Relaxed structures from a DFT study of Sb on Se's site in ZnSe (F-43m)

They can include metastable forms and reference structures, such as a clean host or a free molecule. Learned potentials proposed many of the starting structures, and made any amorphous part.

A periodic cell (SbSe26Zn27, charge +1), relaxed in HSE06:
54
Lattice="-8.4998 0 8.4998 0 8.4998 8.4998 -8.4998 8.4998 0" pbc="T T T"
Zn -2.843 5.652 2.846
Zn -5.559 8.433 2.952
Se -4.245 4.207 4.25
Se -9.872 9.911 4.211
Se -7.08 7.043 4.264
Zn -11.331 5.681 5.666
Zn -5.648 5.652 5.652
Zn -8.464 8.505 5.665
Zn -2.83 8.452 5.664
Zn -11.333 11.319 5.666
Zn -5.633 11.31 5.691
Zn -8.515 14.152 5.677
Se -7.146 4.285 7.048
Se -4.247 7.045 7.083
Se -9.934 7.128 7.066
Se -12.789 9.913 7.126
Se -7.067 9.908 7.083
Se -9.914 12.706 7.082
Zn -5.561 3.096 8.381
Zn -0.11 8.438 8.374
Zn -8.512 5.75 8.483
Zn -11.337 8.506 8.534
Zn -5.653 8.494 8.488
Zn -8.491 11.311 8.506
Zn -2.852 11.311 8.472
Zn -5.67 14.145 8.509
Zn -11.317 14.154 8.481
Se -9.939 4.279 9.853
Se -12.738 7.048 9.921
Se -7.08 7.102 9.917
Sb -15.572 9.836 9.916
Se -9.917 9.908 9.928
Se -4.245 9.909 9.904
Se -7.08 12.723 9.915
Se -9.918 15.551 9.914
Se -12.719 12.778 9.976
Zn -5.647 5.75 11.347
Zn -8.509 8.495 11.342
Zn -2.827 8.509 11.298
Zn -5.672 11.313 11.324
Zn -8.487 14.144 11.325
Zn -11.31 11.31 11.361
Zn -8.614 3.095 11.452
Se -9.911 7.044 12.747
Se -7.092 9.908 12.749
Se -12.701 9.902 12.796
Se -15.514 12.779 12.779
Se -9.919 12.763 12.751
Se -12.726 15.628 12.767
Zn -8.525 11.314 14.138
Zn -5.695 8.509 14.167
Se -9.959 9.908 15.532
Se -12.742 12.761 15.581
Se -15.578 15.546 15.572

A periodic cell (SbSe26Zn27, charge +1), relaxed in DD-RSH-CAM:
54
Lattice="-8.4998 0 8.4998 0 8.4998 8.4998 -8.4998 8.4998 0" pbc="T T T"
Zn -2.843 5.641 2.845
Zn -5.541 8.421 2.97
Se -9.861 9.915 4.2
Se -4.242 4.198 4.253
Se -7.081 7.04 4.265
Zn -5.648 5.642 5.652
Zn -11.33 5.684 5.666
Zn -2.83 8.44 5.664
Zn -8.46 8.509 5.66
Zn -11.333 11.296 5.666
Zn -5.631 11.31 5.695
Zn -8.513 14.141 5.677
Se -7.158 4.292 7.047
Se -4.248 7.037 7.085
Se -9.94 7.145 7.061
Se -12.801 9.918 7.138
Se -7.065 9.909 7.083
Se -9.918 12.697 7.078
Zn -5.565 3.116 8.383
Zn -0.128 8.427 8.354
Zn -8.52 5.765 8.476
Zn -11.344 8.511 8.539
Zn -5.651 8.491 8.487
Zn -8.491 11.309 8.506
Zn -2.854 11.312 8.47
Zn -11.316 14.144 8.482
Zn -5.671 14.143 8.511
Se -9.939 4.285 9.842
Se -12.738 7.044 9.921
Se -7.079 7.105 9.917
Sb -15.571 9.819 9.917
Se -9.916 9.909 9.931
Se -4.245 9.91 9.901
Se -7.081 12.721 9.915
Se -9.917 15.548 9.913
Se -12.72 12.784 9.987
Zn -8.51 8.493 11.344
Zn -2.821 8.513 11.294
Zn -5.671 11.311 11.324
Zn -8.486 14.143 11.323
Zn -8.61 3.113 11.448
Zn -5.64 5.765 11.355
Zn -11.308 11.31 11.362
Se -9.91 7.036 12.745
Se -7.094 9.909 12.749
Se -12.694 9.906 12.804
Se -15.502 12.784 12.779
Se -9.92 12.768 12.751
Se -12.72 15.644 12.773
Zn -8.527 11.315 14.135
Zn -5.699 8.513 14.173
Se -9.967 9.912 15.524
Se -12.74 12.766 15.58
Se -15.578 15.542 15.571
